First-principles data

Fr2RbTlBr6 (space group Fm-3m)
functional: r2SCAN+rVV10
mean atomic volume: 41.0 Å^3/atom

GdCu4In (space group F-43m)
functional: r2SCAN
mean atomic volume: 15.6 Å^3/atom

Pt2O3F2 (space group P-1)
functional: r2SCAN
mean atomic volume: 11.3 Å^3/atom

BaZnIn3 (space group I4mm)
functional: r2SCAN
mean atomic volume: 27.4 Å^3/atom

WNiPt14 (space group P4/mmm)
functional: r2SCAN
mean atomic volume: 15.1 Å^3/atom

C22H24N2O8 (space group P-1)
functional: r2SCAN+rVV10
mean atomic volume: 8.9 Å^3/atom

La3PtGa3 (space group C2/m)
functional: r2SCAN
mean atomic volume: 25.5 Å^3/atom

sodium thallide (NaTl) (space group Fd-3m)
functional: r2SCAN
mean atomic volume: 26.2 Å^3/atom
experimental value: volume 26.19 Å³/atom (diffraction)

K2Na3InCl6 (space group C2/m)
functional: r2SCAN+rVV10
mean atomic volume: 25.9 Å^3/atom

SrGa2Sn (space group Pnma)
functional: r2SCAN
mean atomic volume: 25.4 Å^3/atom

CsRbGeCl4 (space group I4mm)
functional: r2SCAN+rVV10
mean atomic volume: 32.1 Å^3/atom

ScZrAs2 (space group P4/mmm)
functional: r2SCAN
mean atomic volume: 20.3 Å^3/atom

RbNa2Ag3As2 (space group R-3m)
functional: r2SCAN+rVV10
mean atomic volume: 24.3 Å^3/atom

CaPb3S4 (space group Cmmm)
functional: r2SCAN+rVV10
mean atomic volume: 25.5 Å^3/atom

BaSrCu2Ge2 (space group P-3m1)
functional: r2SCAN
mean atomic volume: 24.6 Å^3/atom

IrSb (space group P63/mmc)
functional: r2SCAN
mean atomic volume: 19.5 Å^3/atom